First-principles data

| Crystal | Space group | Case | Theory | Remark | Result | experimental value |
|---|---|---|---|---|---|---|
| Pd1 Pt1 Zn2 | No. 63 | - | PBEsol | - | length of lattice vector a 6.765 angstrom; lattice parameter b 8.097 angstrom; unit cell dimension c 4.038 angstrom; mass density 12.98 g/cc; mean distance to the closest neighbouring atom 2.629 angstrom; smallest interatomic separation 2.629 angstrom | - |
| NaLiGe2Ta2O10 | C2 | - | PBEsol | - | calculated Eg 3.38 eV | - |
| Ga1 Se1 | - | neutral Ga-on-Se antisite in a sheet, 36-atom simulation cell | HSE06 | - | calculated largest Eg near the Fermi energy 0.978 eV; total spin moment per cell 1 Bohr magnetons; maximum spin magnetic moment on a single atom 0.179 Bohr magnetons | - |
| SnHf2GeO8 | P2 | - | r²SCAN | - | ΔEf -2.85 eV/atom | - |
| CuAg2TaSe4 | P-42m | - | PBE | doubtful: it includes the strain energy of another functional's geometry | enthalpy of mixing ΔH_mix from the P-43m end members Cu3TaSe4 and Ag3TaSe4 -6.040 meV per atom | - |
| cuprite-type Ag2O | - | (111) facet, 5.6 Å thick film | PBE+D3(BJ) | - | IP 5.23 eV | - |
| Cd1 Hg1 S2 | No. 186 | (10-10) facet, 3.6 Å thick film | PBEsol | - | EA 4.35 eV | - |
| Al6As4BiSb | C222 | - | LAK | doubtful: it includes the strain energy of another functional's geometry | ΔEf -0.36 eV/atom | - |
| C1 Ge4 Sn1 | No. 156 | Ga incorporated on the Sn sublattice, sublattice concentration 1/4 | PBEsol | - | electronic DOS in a window of about ±0.4 eV centered on the Fermi energy 0.189 states/eV per atom | - |
| In1 Mo3 | No. 225 | - | PET-MAD-S 1.6 (machine-learned potential) | - | ΔEf 0.34 eV/atom | - |
| Ge1 Si1 | No. 51 | (001) facet, H-terminated 5.5 Å slab | LDA | - | IP 5.32 eV | - |
| Ge1 O4 Si1 | No. 14 | (001) facet, 4.7 Å thick film | PBEsol | - | IP 8.25 eV | - |
| CsICl2 | R-3m | Se substituting for I, 1 in 8 | PBE0 | doubtful | calculated largest Eg near the Fermi energy 1.962 eV | - |
| 2H-SiC | No. 186 | - | r2SCAN+D3(BJ) | - | calculated Eg 2.70 eV | band gap = 3.3 eV (2H) |
| Fe2CoPt | Cmcm | (001) surface, 8.1 Å film | EAM (force field) | - | specific surface energy 2.28 J/m2 | - |
| CoPd | - | (11-20) film, about 8 Å thick | PBEsol | - | length of lattice vector a 4.186 angstrom; lattice parameter b 4.595 angstrom; mean distance to the closest neighbouring atom 2.419 angstrom; geometric thickness (center to center of the outermost atoms) 6.838 angstrom | - |
| Hf4 Ni1 P1 | No. 124 | (101) facet, 6.0 Å thick film | PBEsol | - | calculated Eg 0.00 eV | - |
| 1T-RhTe2 | - | - | PBEsol | - | V/N 23.4 Å³ per atom | RhTe2 (Pa-3): volume = 22.27 Å³/atom (diffraction) |
| C1 Ge1 Si2 | No. 8 | - | PBE | - | length of lattice vector a 13.28 angstrom; lattice parameter b 3.459 angstrom; unit cell dimension c 12.06 angstrom | - |
| B1 CdO | - | Cr incorporated on the Cd sublattice, dopant: Cr, 12.5% | HSE06 | - | maximum spin magnetic moment on a single atom 3.109 Bohr magnetons | - |
| Ga1 P1 | No. 156 | Mg incorporated on the Ga sublattice, sublattice concentration 1/18 | LDA | doubtful: it includes the strain energy of another functional's geometry | energy of substitution 0.58 eV | - |
| Mg1 O3 Zn2 | No. 156 | - | PBEsol | doubtful | mean clamped-ion dielectric constant 4.313; directionally averaged long-wavelength refractive index 2.077 | - |
| Mo1 S4 W1 | No. 164 | - | LDA | - | calculated largest Eg near the Fermi energy 0.827 eV; calculated E_gap (HOMO-LUMO) 0.827 eV | Mo1 S4 W1 (alloy, P63/mmc): band gap = 1.4 eV (photoluminescence at ambient conditions) |
| Hf1 N4 Sc3 | No. 221 | O incorporated on the N sublattice (next to 2 Hf and 4 Sc), sublattice concentration 1/16 | SevenNet-0 (machine-learned potential) | - | energy of substitution -2.11 eV | - |